Computed values

| crystal | space group | system | observed | functional | remark | result |
|---|---|---|---|---|---|---|
| TeV2 | I4/mmm | - | - | AM05 | - | formation energy 0.05 eV per atom |
| Ba2BiO6Sn | Fm-3m | - | - | N12-SX | - | calculated band gap 0.00 eV |
| Ca2EuIn3La3Zn3 | Imm2 | - | - | PET-OMat-S (machine-learned potential) | - | bulk modulus 39 GPa |
| aluminum niobate (AlNbO4) | I-4m2 | - | - | AM05 | - | volume 11.5 Å³ per atom |
| gadolinium oxide (Gd2O3) | R-3c | - | Gd2O3 (Ia-3): volume = 15.80 Å³/atom (293 K, diffraction) | r2SCANh | - | volume 15.3 Å³ per atom |
| tetragonal lead titanate | - | +0.75% shear strain between [001] and [100] | - | DFT-LDA | - | calculated band gap 1.77 eV |
| MgCa2F6 | P-31m | - | - | HSE06 hybrid DFT | - | calculated smallest direct gap 9.049 eV |
| IrCuAl2 | P-6m2 | - | - | HSE06 hybrid DFT | - | formation energy -0.44 eV per atom |
| AgAsO3 | C2/m | - | - | DFT (PBEsol) | doubtful: the gap is so narrow that the bands may be inverted | hole mass (harmonic mean over directions) 0.530 m_e |
| Au2LaP2Sr | P-3m1 | -1.2% uniaxial strain along [11-20] | - | PET-OMAD-S (machine-learned potential) | - | volume 22.1 Å³ per atom |
| Ge2PbTe3 | Cm | -1% biaxial strain in the (001) plane | - | SevenNet-0 (machine-learned potential) | - | energy relative to the unstrained cell 0.891 meV/atom; mean in-plane stress, positive in tension -0.494 GPa |
| H4KPt2Rb3 | P-4m2 | -0.8% uniaxial strain along [100] | - | r2SCAN meta-GGA | - | energy relative to the unstrained cell 0.146 meV/atom; uniaxial stress, positive in tension -0.225 GPa |
| BaCaIn2Al2Te8 | P422 | - | - | DFT (PBEsol) | - | bulk modulus 25 GPa |
| GeSiC2 | P-6m2 | - | - | r2SCAN+D3(BJ) | - | lattice constant a 3.147 Å; lattice constant c 6.986 Å; density 3.457 g/cm³; mean distance to the nearest neighbour 1.817 Å; shortest distance from Si to its first shell of neighbours 1.817 Å; longest distance from Si to its first shell of neighbours 1.817 Å |
| KTe2Y | P-3m1 | - | - | DFT (PBEsol) | - | static dielectric constant 13.5 |
| fluorite-type PtGa2 | Fm-3m | +2% uniaxial strain along [001] | - | SevenNet-0 (machine-learned potential) | - | energy relative to the unstrained cell -0.373 meV/atom; uniaxial stress, positive in tension -0.234 GPa |
| zirconium disulfide (ZrS2) | R-3m | +0.5% biaxial strain in the (0001) plane | unstrained ZrS2 (P-3m1): band gap = 1.82 eV | GW (G0W0@r2SCAN) | - | calculated band gap 1.93 eV |
| NbGe2 | P6222 | - | - | HSE06 hybrid DFT | without LO-TO splitting | highest zone-center phonon frequency 268 cm⁻¹ |
| Ag2Cl6KY | R-3 | - | - | optB86b-vdW | - | calculated band gap 3.10 eV |
| face-centered cubic platinum | - | - | plasma energy = 5.1 eV | WC | - | density of states within about 0.2 eV of the Fermi level 1.785 states/eV per atom; mean Fermi velocity 4.339 10⁵ m/s; Drude plasma energy (mean over directions) 8.855 eV; resistivity times mean free path, ρλ (mean over directions) 3.464 10⁻¹⁶ Ω m² |
| Cu5ZnSe | P4/mmm | on the lattice of Ni5ZnSe | - | HSEsol | - | calculated band gap 0.00 eV |
| Na2Rb2SeTe | P4mm | on the lattice of Cs2Na2SeTe | - | HSE06 hybrid DFT | - | calculated smallest direct gap 2.497 eV |
| Ag3Ga | P-6m2 | - | - | PET-OMAD-S (machine-learned potential) | without LO-TO splitting | highest zone-center phonon frequency 183 cm⁻¹ |
| RbS4Sb2Tl | C2 | - | - | r2SCAN meta-GGA | - | volume 31.0 Å³ per atom |
| 1T-hafnium diselenide | P-3m1 | +3.6% shear strain between [1-100] and [11-20] | - | r2SCAN+rVV10 | - | mean distance to the nearest neighbour 2.651 Å; shortest distance from Se to its first shell of neighbours 2.651 Å; longest distance from Se to its first shell of neighbours 2.682 Å |
| nitrogen (N) | P63/mmc | - | N2 (Pa-3): optical gap = 8.5 eV (film, 6 K, VUV absorption) | DD-PBE0 | - | calculated band gap 14.59 eV |
| Au3Hf2Rh | P4mm | +1% uniaxial strain along [110] | - | DFT (PBEsol) | without LO-TO splitting | highest zone-center phonon frequency 170 cm⁻¹ |
| CaGeMg | Pnma | - | b = 4.42, c = 8.34 Å (on the paper's own axes) | r2SCAN meta-GGA | - | density 3.284 g/cm³; mean distance to the nearest neighbour 2.861 Å; lattice constant a 7.501 Å; lattice constant b 4.440 Å; lattice constant c 8.320 Å; mean distance from the Ge site to its 9 nearest neighbours 3.000 Å |
| Bi2P2Sc3Ti | P3m1 | - | - | HSE06 hybrid DFT | - | volume 21.2 Å³ per atom |
| Cu6PdRh | P4/mmm | on the lattice of RhNiCu6 | - | HSE06 hybrid DFT | - | calculated band gap 0.00 eV |
| Mo2S4Te2W | Cm | - | - | rVV10 | - | calculated smallest direct gap 1.220 eV |
| cesium sodium iron chloride double perovskite | Fm-3m | +2.25% shear strain between [001] and [110] | - | B1WC | - | net magnetic moment 0.50 μB per atom |